At the r2SCAN level, ordered KBr$_{0.75}$Cl$_{0.25}$ in Im$\bar{3}$m shows a volume of 30.3 Å³/atom.
Measurements on GaF3 (R-3c) find a volume of 11.77 Å³/atom (293 K, diffraction). According to PBE, GaF3 in R-3c has a volume of 12.5 Å³/atom.
At the MACE-MPA-0 (machine-learned potential) level, Ba$_{2}$ZrTiO$_{6}$ in P4mm shows a volume of 14.5 Å³/atom.
At the PBE+D3(BJ) level, BiSbSeTe$_{2}$ in C2/m shows a volume of 30.8 Å³/atom.
Experiment gives HfO2 (P21/c) a volume of 11.53 Å³/atom (diffraction). According to PET-OMAD-S (machine-learned potential), tetragonal hafnium oxide has a volume of 10.9 Å³/atom.
At the MACE-MPA-0 (machine-learned potential) level, SrHfCO in R3m shows a volume of 14.8 Å³/atom.
According to r2SCAN, 211 MAX phase vanadium aluminum carbide has a volume of 11.8 Å³/atom.
At the PBE level, LaYAl2O6 in R32 shows a volume of 10.8 Å³/atom.